{"formula": "NbMo2", "sg": "P-3m1", "case": "(0001) surface, 5.6 Å film", "xc": "DFT-PBE", "work function [eV]": 3.78}
{"formula": "Cd3Zn2S3Se2", "sg": "Cm", "case": "neutral S vacancy (next to 4 Cd), 30-atom cell", "xc": "DFT (r2SCAN)", "mean outward shift of the defect site's first shell of neighbours [Å]": -0.415, "largest shift of a host atom [Å]": 0.587}
{"formula": "(11-20) Bi-I surface", "case": "thickness t = 13.7 Å", "observed": "Bi (phase not stated): mean surface energy = 0.5 J/m² (513 K)", "xc": "DFT-PBE", "surface energy [J/m2]": 0.38}
{"formula": "Ag1 Zr1", "sg": "R-3m", "xc": "DFT (r2SCAN)", "lattice constant a [Å]": 2.999, "lattice constant c [Å]": 15.39}
{"formula": "SnGeSe2", "sg": "Pmc21", "xc": "rVV10", "lattice constant a [Å]": 4.088, "lattice constant b [Å]": 4.576, "lattice constant c [Å]": 11.55, "density [g/cm³]": 5.371, "mean distance to the nearest neighbour [Å]": 2.668, "mean spacing of the layers [Å]": 5.773}
{"formula": "PbMg2S3O12", "sg": "P63/m", "case": "neutral H interstitial, 36-atom cell", "xc": "PW91", "net spin moment of the cell [μB]": 1, "largest spin moment on one atom [μB]": 0.748}
{"formula": "Ga3NAs2", "sg": "P3m1", "xc": "MS2", "density of states within about 0.2 eV of the Fermi level [states/eV per atom]": 0.090}
{"formula": "Nb1 S4 Se2 W2", "sg": "Cm", "xc": "PBE+D3(BJ)", "lattice constant a [Å]": 12.16, "lattice constant b [Å]": 3.254, "lattice constant c [Å]": 9.667, "density [g/cm³]": 7.492, "mean distance to the nearest neighbour [Å]": 2.441, "β of the conventional cell [°]": 120.1}
{"formula": "ordered NbAs0.5P0.5", "sg": "Imm2", "case": "arsenic-site selenium, dopant: Se, 20%", "xc": "DFT-PBEsol", "lattice constant a [Å]": 3.353, "lattice constant b [Å]": 3.398, "lattice constant c [Å]": 11.47, "mean distance from the doped site to its 6 nearest neighbours [Å]": 2.598, "change in volume per atom [%]": 0.016}
{"formula": "Ba4 Nb2 O9", "sg": "P6_3/m", "case": "barium-site lead (site 3 of 3), substitution level 1/8", "xc": "DFT (LDA)", "remark": "doubtful: it includes the strain energy of another functional's geometry", "substitution energy [eV]": 3.88}
{"formula": "KAgAlF5", "sg": "Pmmm", "xc": "DFT-PBE", "remark": "doubtful", "hole mass (harmonic mean over directions) [m_e]": 4.956}
{"formula": "LaYN2", "sg": "P4/mmm", "xc": "DFT (r2SCAN)", "volume [Å³/atom]": 16.7}
{"formula": "(001) InTe-II surface", "case": "thickness t = 12.6 Å", "xc": "DFT-PBE", "density of states within about 0.2 eV of the Fermi level [states/eV per atom]": 0.430}
{"formula": "LiZnP", "sg": "F-43m", "case": "(110) surface, 18.3 Å film", "observed": "bulk LiZnP (half-Heusler, F-43m): band gap = 2.04 eV", "xc": "PBE0@PBE", "calculated band gap [eV]": 2.61}
{"formula": "Mo1 Pt2 Si3", "sg": "Pmc2_1", "case": "platinum-site gold (5-fold site), substitution level 1/8", "xc": "DFT-PBEsol", "remark": "doubtful: it includes the strain energy of another functional's geometry", "substitution energy [eV]": 1.60}
{"formula": "In3GaP4", "sg": "Cm", "case": "(010) surface, 6.1 Å film", "observed": "In0.75Ga0.25P (P63mc): band gap = 1.6 eV (nanostructure, 10 K, photoluminescence assigned to band-to-band emission)", "xc": "HSE06@PBE", "calculated smallest direct gap [eV]": 1.908}